DFT results

* niobium cobalt phosphide (NbCoP) (P31m, no. 157), neutral P vacancy (V_P) (9-fold site), supercell of 27 atoms: DFT (r2SCAN) D(E) averaged from about 0.4 eV below to about 0.4 eV above E_F 0.648 states/eV per atom
* intermetallic Fe3Pt (Pm-3n, no. 223): r2SCAN+rVV10 D(E) averaged from about 0.4 eV below to about 0.4 eV above E_F 0.498 states/eV per atom, spin polarization near E_F -46.94 %, largest single-site spin moment (m_max) 3.066 Bohr magnetons; vs lab value: Fe3Pt (Pm-3m): ordered moment 2.7 μB (for Fe)
* Ba4GaO (Pmn21), neutral O vacancy, 24-atom cell: r2SCAN+D3(BJ) D(E) averaged from about 0.4 eV below to about 0.4 eV above E_F 0.888 states/eV per atom
* La5Ga2Sn (I4/mcm): DFT (r2SCAN) D(E) averaged from about 0.4 eV below to about 0.4 eV above E_F 0.979 states/eV per atom
* intermetallic Ba6Mg7 (R-3m, no. 166), neutral Ba vacancy (V_Ba) (15-fold site), supercell of 26 atoms: DFT (r2SCAN) D(E) averaged from about 0.4 eV below to about 0.4 eV above E_F 0.985 states/eV per atom
* intermetallic IrPtCuAl (F-43m, no. 216): DFT (r2SCAN) (remark: doubtful) D(E) averaged from about 0.4 eV below to about 0.4 eV above E_F 0.374 states/eV per atom
* nickel vanadium selenide (NiV2Se6) (C2/m, no. 12): BEEF-vdW D(E) averaged from about 0.4 eV below to about 0.4 eV above E_F 0.358 states/eV per atom
* Pd4Ni2Si5Ge3 (Cm): HSE12s D(E) averaged from about 0.4 eV below to about 0.4 eV above E_F 0.262 states/eV per atom
* hafnium zirconium titanium arsenide (HfZrTi2As2) (Cmcm, no. 63): LDA (VWN) D(E) averaged from about 0.4 eV below to about 0.4 eV above E_F 0.600 states/eV per atom
* intermetallic Co5Ni2Al7 (C2/m, no. 12), neutral Co-on-Ni antisite defect (Co_Ni), supercell of 28 atoms: WC D(E) averaged from about 0.4 eV below to about 0.4 eV above E_F 0.550 states/eV per atom, spin polarization near E_F 8.40 %, net spin magnetization integrated over the cell 2.753 Bohr magnetons, largest single-site spin moment (m_max) 0.328 Bohr magnetons
* intermetallic NbCo4Al (F-43m, no. 216), substitutional Cd impurity at the Al site (Cd_Al), 1/4 substitution: optB86b-vdW D(E) averaged from about 0.4 eV below to about 0.4 eV above E_F 1.366 states/eV per atom, net spin magnetization integrated over the cell 0.012 Bohr magnetons, largest single-site spin moment (m_max) 0.001 Bohr magnetons
* LaMn2B2 (Fmmm): DFT (r2SCAN) D(E) averaged from about 0.4 eV below to about 0.4 eV above E_F 0.497 states/eV per atom, spin polarization near E_F -29.05 %, largest single-site spin moment (m_max) 2.193 Bohr magnetons
* Ti (P6/mmm), Rh substituting for Ti (11-fold site), 1 in 36: r2SCAN+SOC D(E) averaged from about 0.4 eV below to about 0.4 eV above E_F 1.074 states/eV per atom
* MgLa2Al7 (P-4m2), Ga substituting for Al (site 1 of 5), 1 in 28: HSE12s D(E) averaged from about 0.4 eV below to about 0.4 eV above E_F 0.398 states/eV per atom
* intermetallic NbWCo3Ni3 (Amm2, no. 38): hybrid DFT (HSE06) D(E) averaged from about 0.4 eV below to about 0.4 eV above E_F 0.363 states/eV per atom
* chromium nitride (CrN) (I4/m, no. 87), substitutional Fe impurity at the Cr site (Fe_Cr), 1/12 substitution: SG4 D(E) averaged from about 0.4 eV below to about 0.4 eV above E_F 0.701 states/eV per atom